Calculated properties

YCr2O6 (space group P-31m), nickel atom occupying a chromium lattice site, 1 in 6
functional: LDA
remark: doubtful: it includes the strain energy of another functional's geometry
substitution energy: 3.7 eV

RuCo4NiCu2 (space group Immm)
functional: PBEsol
enthalpy of formation: 0.2 eV/atom

ScZr4N5, slab model of the (110) surface, about 10 Å thick ({210} on the underlying cubic axes), with C for the outermost N
functional: rev-vdW-DF2
DOS within ~0.2 eV of E_F: 0.281 states/eV per atom

SrTa4O11 (space group P6322), niobium atom occupying a tantalum lattice site (site 2 of 2), 1 in 8
functional: BLYP
calculated largest spacing between adjacent energy levels near the Fermi level: 3.365 eV
calculated energy gap between occupied and unoccupied states: 3.365 eV

CdI2-type SnSe2, tungsten atom occupying a tin lattice site, 1 in 9
functional: rev-vdW-DF2
substitution energy: 0.6 eV

MgPd2Zn (space group I4/mmm), neutral Mg vacancy, 32-atom cell
functional: r2SCAN
mean outward NN displacement Δr around the defect: -0.051 angstrom
largest displacement magnitude among host-lattice atoms: 0.056 angstrom

(010) Sr6SeTe5 surface (space group C2/m), 6.9 Å film
functional: MACE-MPA-0 (machine-learned potential)
surface energy γ: 0.6 J/m^2

In2S3 (space group I41/amd), Hg substituting for In (site 2 of 3), 1 in 16
functional: HSE06
calculated largest spacing between adjacent energy levels near the Fermi level: 1.490 eV
calculated energy gap between occupied and unoccupied states: 0.000 eV
maximum local spin moment: 0.157 μ_B
experiment: undoped In2S3 (beta, tetragonal, I41/amd): band gap 2.0 eV (single crystal, optical absorption)

(110) Mg3Y4Ru2 surface (space group P2/m), 13.6 Å film
functional: HSE06
remark: doubtful: it includes the strain energy of another functional's geometry
surface energy γ: 1.2 J/m^2

MgAu8Ga2 (space group P-1), neutral gold vacancy (site 1 of 4), 33-atom cell, from the pure elements
functional: PBEsol
formation energy E_f: 0.4 eV

CrIr3 (space group P63/mmc), neutral iridium vacancy, 24-atom cell
functional: r²SCAN+rVV10
DOS within ~0.4 eV of E_F: 0.788 states/eV per atom
spin polarisation near the Fermi level: 26.34 %
total spin moment m_s of the cell: 7.923 μ_B
maximum local spin moment: 2.454 μ_B

(11-20) CuSnSb surface (space group P3m1), 8.1 Å film
functional: LDA
remark: doubtful: it includes the strain energy of another functional's geometry
surface energy γ: 0.9 J/m^2

(11-20) θ-TaN surface (space group P-6m2), 7.3 Å film
functional: r²SCAN+rVV10
DOS within ~0.2 eV of E_F: 0.503 states/eV per atom

Pt5Cu (space group C2/m)
functional: PBEsol
DOS within ~0.2 eV of E_F: 1.171 states/eV per atom

La2Pt4Al3Si (space group P-4m2), nickel atom occupying a platinum lattice site (site 1 of 3), 1 in 16
functional: r2SCAN
lattice parameter along the a axis: 4.334 angstrom
unit-cell edge length c: 10.16 angstrom
mean dopant-site bond length (CN = 4): 2.454 angstrom
relative change in volume per atom: -0.464 %

CaMg6ZnO8 (space group P4/mmm)
functional: SCAN
calculated largest spacing between adjacent energy levels near the Fermi level: 3.404 eV
calculated energy gap between occupied and unoccupied states: 3.404 eV

Ir3Si (space group I4/mcm), (101) surface, 10.9 Å film
functional: r²SCAN+SOC
DOS within ~0.2 eV of E_F: 0.711 states/eV per atom

Cs2ReFBr5 (space group I4mm), neutral Br vacancy (site 1 of 2), 36-atom cell, from the pure elements
functional: MACE-MPA-0 (machine-learned potential)
remark: not the ground state
formation energy E_f: 2.2 eV

BaGaSnSb3 (space group P21/m), neutral antimony vacancy (next to 3 Sn), 24-atom cell, from the pure elements
functional: r2SCAN
formation energy E_f: 1.4 eV

(100) ordered In0.2Ga0.2Al0.6P surface (space group Imm2), 3.9 Å film
functional: r²SCAN+SOC
remark: doubtful: it includes the strain energy of another functional's geometry
surface energy γ: 0.7 J/m^2

Li2Mg2BiAs (space group P-4m2)
functional: LDA
enthalpy of formation: -0.6 eV/atom

NbCo2Al3 (space group P4/mmm), neutral Al vacancy (4-fold site), 24-atom cell
functional: HSE06
DOS within ~0.4 eV of E_F: 0.259 states/eV per atom

Y2PtZn5 (space group P21/m), neutral platinum antisite on the zinc site (9-fold site), 32-atom cell
functional: r2SCAN
mean outward NN displacement Δr around the defect: 0.007 angstrom
largest displacement magnitude among host-lattice atoms: 0.171 angstrom

(010) SrMgH4 surface (space group Cmc21), 19.9 Å film
functional: PBEsol
ionization potential (IP): 4.7 eV